First-principles data

Crystal  Symmetry  Case  Method  Remark  top zone-centre optical mode [1/cm]  measured
rock-salt CsCl  Fm-3m  -  DFT-PBEsol  without LO-TO splitting  98  CsCl (Pm-3m): highest zone-centre phonon 101 cm⁻¹ (film, far-infrared transmission)
trigonal O2Pb3S  P-3m1  -  MACE-MPA-0 (machine-learned potential)  without LO-TO splitting  318  -
rock-salt NTi  -  -  revPBE  without LO-TO splitting  491  -
wurtzite InN  P63mc  -0.75% biaxial strain in the (11-20) plane  MACE-MPA-0 (machine-learned potential)  without LO-TO splitting  554  InN (F-43m): highest zone-centre phonon 457 cm⁻¹ (film, Raman scattering)
rock-salt YN  Fm-3m  -  rev-vdW-DF2  without LO-TO splitting  185  -
tetragonal Ag3Pd  I4/mmm  +3% [001] uniaxial strain  EAM (force field)  without LO-TO splitting  179  -
trigonal ordered In0.5Ga0.5Sb  P3m1  -  PET-MAD-S 1.6 (machine-learned potential)  without LO-TO splitting  205  -
monoclinic AlGaO3  -  -  DFT-PBE  without LO-TO splitting  763  -
trigonal ordered Ge0.75Si0.25  P3m1  (0001) plane strained biaxially by +2.4%, remaining dimensions unchanged  Tersoff (force field)  without LO-TO splitting  416  -
hexagonal B2Ta  P6/mmm  constrained to the VB2 lattice  DFT-PBEsol  without LO-TO splitting  978  -
orthorhombic ordered Sn0.5Ge0.5Se0.5Te0.5  Pmn21  -  optB88-vdW  without LO-TO splitting  173  -
tetragonal AgLuS2  I41/amd  -  PET-OMat-S (machine-learned potential)  without LO-TO splitting  288  -
cubic H2La  -  +0.75% [001] uniaxial strain  PET-OMAD-S (machine-learned potential)  without LO-TO splitting  821  -
tetragonal Au6InSn  P4/mmm  -  MACE-MPA-0 (machine-learned potential)  without LO-TO splitting  115  -
trigonal CrMo7N8  P3m1  -  SevenNet-l3i5 (machine-learned potential)  without LO-TO splitting  603  -
trigonal AlBaHSi  P3m1  (0001) plane strained biaxially by -2.4%, remaining dimensions unchanged  PET-MAD-S 1.6 (machine-learned potential)  without LO-TO splitting  1310  -